Calculated properties

We ran r2SCAN+D3(BJ) on Zn3CdMg2O6 [Cm] (-0.75% uniaxial strain parallel to [001]) and found that its mean electronic relative permittivity is 3.876 and its long-wavelength refractive index (mean over directions) is 1.969. We ran PBEsol on SnGeO4 [I41/a] (remark: doubtful) and found that its mean electronic relative permittivity is 5.258 and its long-wavelength refractive index (mean over directions) is 2.293. When ordered Na0.5Li0.5S [P63/mmc] is calculated with PBEsol (remark: doubtful), the mean electronic relative permittivity is 4.515. When vacancy-ordered double perovskite PdCs2Cl6 is calculated with LDA, the mean electronic relative permittivity is 3.234, the long-wavelength refractive index (mean over directions) is 1.798 and the birefringence (extraordinary less ordinary index) is 0.000. We ran PBEsol on TaAlBa2O6 [P4/mmm] (+2% equibiaxial strain in (001)) (remark: doubtful) and found that its mean electronic relative permittivity is 5.010. When GaN [P63/mmc] is calculated with r2SCAN, the mean electronic relative permittivity is 7.795. In experiments on GaN (P63mc), the electronic permittivity is 5.3. We ran PBEsol on ordered K1.5Na0.5CrO4 [P-3m1] (+3% axial strain along [0001] at fixed cross-section) and found that its mean electronic relative permittivity is 2.801, its long-wavelength refractive index (mean over directions) is 1.673 and its birefringence (extraordinary less ordinary index) is 0.004. Experiment gives unstrained K1.5Na0.5CrO4 (hexagonal, P-3m1) a refractive index of 1.7278 (at 589 nm, in the basal plane). We ran PBE on B3 AlAs and found that its mean electronic relative permittivity is 9.593, its long-wavelength refractive index (mean over directions) is 3.097 and its birefringence (extraordinary less ordinary index) is 0.000. When it is measured, the electronic permittivity is 8.16 and the refractive index is 3.178 (zincblende, 298 K, at band-gap photon energy). We ran PBEsol on ordered Cd0.5Zn0.5S0.75Se0.25 [P3m1] (remark: doubtful) and found that its mean electronic relative permittivity is 6.564 and its long-wavelength refractive index (mean over directions) is 2.562. We ran PBEsol+D4 on rock-salt CaO [Fm-3m] and found that its mean electronic relative permittivity is 3.862. Measurements on CaO (Fm-3m) find an electronic permittivity of 3.28 (square of refractive index, labelled sodium D line). When ZrMgLi2O4 [I-4m2] (-0.8% uniaxial strain parallel to [001]) is calculated with PBEsol, the mean electronic relative permittivity is 4.047, the long-wavelength refractive index (mean over directions) is 2.012 and the birefringence (extraordinary less ordinary index) is 0.026. We ran PBEsol on SiSe2 [I-42d] (using the SiS2 cell parameters) (remark: doubtful) and found that its mean electronic relative permittivity is 8.464 and its long-wavelength refractive index (mean over directions) is 2.909. When GeHf2O6 [C222] is calculated with PBE, the mean electronic relative permittivity is 2.631 and the long-wavelength refractive index (mean over directions) is 1.622. We ran r2SCAN on ordered Sb2Se0.5S2.5 [P21/m] and found that its mean electronic relative permittivity is 13.38 and its long-wavelength refractive index (mean over directions) is 3.658. When ScGaN2 [R-3m] (on the lattice of ScInN2) is calculated with PBE (remark: doubtful), the mean electronic relative permittivity is 11.63 and the long-wavelength refractive index (mean over directions) is 3.410. We ran PBE on ordered Ga0.75Al0.25P0.5As0.5 [Cm] (+0.75% uniaxial strain parallel to [001]) (remark: doubtful) and found that its mean electronic relative permittivity is 11.38 and its long-wavelength refractive index (mean over directions) is 3.373. When Ti2AlCuO6 [R3] (+2.4% biaxial strain parallel to (0001), zero out-of-plane strain) is calculated with PBEsol (remark: doubtful), the mean electronic relative permittivity is 8.731 and the long-wavelength refractive index (mean over directions) is 2.955. When ZnCd5S6 [P3m1] (+1% equibiaxial strain in (0001)) is calculated with PBEsol (remark: doubtful), the mean electronic relative permittivity is 6.254 and the long-wavelength refractive index (mean over directions) is 2.501. We ran PBEsol on RbGeBrI2 [Cm] (remark: doubtful) and found that its mean electronic relative permittivity is 5.455 and its long-wavelength refractive index (mean over directions) is 2.336. We ran PBEsol on tetragonal ZrOS [P4/nmm] (+1% uniaxial strain parallel to [110]) (remark: doubtful) and found that its mean electronic relative permittivity is 10.49 and its long-wavelength refractive index (mean over directions) is 3.239. When ordered Ba0.5Sr0.5HfO3 [Imm2] (at 20 GPa) is calculated with r2SCAN, the mean electronic relative permittivity is 4.278 and the long-wavelength refractive index (mean over directions) is 2.068. When ordered Sc0.5Al0.5N [P3m1] (+3.6% axial strain along [11-20] at fixed cross-section) is calculated with LDA, the mean electronic relative permittivity is 5.994. When CaF2 [P4/mmm] is calculated with r2SCAN, the mean electronic relative permittivity is 2.232, the long-wavelength refractive index (mean over directions) is 1.494 and the birefringence (extraordinary less ordinary index) is 0.050. Measurements on CaF2 (Fm-3m) find an electronic permittivity of 2.036 (extrapolated from visible refractive index, refractive index dispersion), a refractive index of 1.43 (typical value) and a size of the birefringence of 0.0025 (evaporated film, from columnar microstructure, optic axis normal to film). When zinc-blende AgBr is calculated with PBE (remark: doubtful), the mean electronic relative permittivity is 4.415 and the long-wavelength refractive index (mean over directions) is 2.101. As measured, AgBr (Fm-3m) has an electronic permittivity of 4.62 (298 K) and a refractive index of 2.2 (at 10000 nm).